Simulation summary

- Fe5Ga4Si in P4/mmm: DFT-PBEsol density of states within about 0.2 eV of the Fermi level 1.013 states/eV per atom, spin polarisation near the Fermi level -57.38 %, largest spin moment on one atom 0.751 μB
- Ga2Al2As3Sb in R3m, same cell size and shape as Ga2Al2P3Sb: DFT-HSE06 calculated smallest direct gap 1.155 eV
- Mg2OsGa3 in R-3m: SevenNet-l3i5 (machine-learned potential) shear modulus (Hill average) 29.24 GPa, Young's modulus (Hill average) 80.56 GPa, elastic constant C11 129.7 GPa, elastic constant C12 84.83 GPa, elastic constant C13 97.16 GPa, elastic constant C33 201.9 GPa
- Ge6Se5Te in C2/m, under uniaxial strain of +3% in the [100] direction: DFT-PBEsol energy relative to the unstrained cell 4.586 meV/atom, uniaxial stress, positive in tension 2.313 GPa
- C4H4O2 in P21, +2% isotropic strain within the (001) plane: PBEsol+D3 calculated smallest direct gap 3.614 eV
- HfMnAu6 in C2/m: WC density of states within about 0.2 eV of the Fermi level 0.409 states/eV per atom, spin polarisation near the Fermi level -14.36 %, largest spin moment on one atom 4.059 μB
- PbGeSi in P-3m1: SCAN (remark: doubtful) density of states within about 0.2 eV of the Fermi level 0.487 states/eV per atom
- KCN in Cc, at a pressure of 2 GPa: DFT-PBEsol lattice constant a 7.014 Å, lattice constant c 8.000 Å, density 1.812 g/cm³, mean distance to the nearest neighbour 1.699 Å, shortest distance from N to its first shell of neighbours 1.175 Å, longest distance from N to its first shell of neighbours 1.175 Å [experiment: KCN (cubic, Fm-3m) at ambient pressure: density = 1.553 g/cm³ (single crystal, 298 K)]
- Pb6SSe4Te in Cm, at a pressure of 4.5 GPa: DFT-HSE06 calculated smallest direct gap 0.610 eV
- Al6Se5S in P3m1, at a pressure of 1.5 GPa: r²SCAN+D3(BJ) volume 23.2 Å³ per atom
- In7GaAs4Sb4 in Pm: DFT-PBEsol energy of formation -0.11 eV per atom
- 3R-Nb2CS2, under uniaxial strain of +1.6% in the [11-20] direction: mBEEF density of states within about 0.2 eV of the Fermi level 0.314 states/eV per atom
- CdZn2S2Se in R3m: PBEsol+D3(BJ) calculated smallest direct gap 0.644 eV
- Y3RuSn3Ge2 in P-62m, +1.5% uniaxial strain along [1-100]: DFT-r2SCAN volume 22.4 Å³ per atom
- Mn4CdGaC2 in P-6m2: BEEF-vdW volume 12.1 Å³ per atom
- Mg4In2AsPN8 in Pm: DFT-PBEsol (remark: doubtful) hole mass (harmonic mean over directions) 1.614 m_e
- eta-AuSn4 in Ccce, +3.6% uniaxial strain along [100]: SevenNet-l3i5 (machine-learned potential) volume 26.6 Å³ per atom [experiment: unstrained AuSn4 (Aea2): volume = 24.84 Å³/atom (diffraction)]
- Ru4CoPtAl6 in P4/mmm, (001) biaxial strain, ε∥ = +1%, ε⊥ = 0: AM05 density of states within about 0.4 eV of the Fermi level 0.636 states/eV per atom
- BiRuF6 in R-3: DFT (LDA) (remark: doubtful: it includes the strain energy of another functional's geometry) energy of formation -2.11 eV per atom
- Zr6AlCrO2 in Amm2, at a pressure of 8 GPa: PET-MAD-S 1.6 (machine-learned potential) volume 15.9 Å³ per atom
- MnFe4PdCo2 in Pmmm: MACE-MPA-0 (machine-learned potential) bulk modulus 163 GPa
- Ba3Ti2O7 in Imm2: DFT-PBEsol volume 14.0 Å³ per atom
- Hf2CN in Pmm2: DFT-HSE06 density of states within about 0.4 eV of the Fermi level 0.165 states/eV per atom
- HfZrAg in Immm: DFT-r2SCAN energy of formation -0.11 eV per atom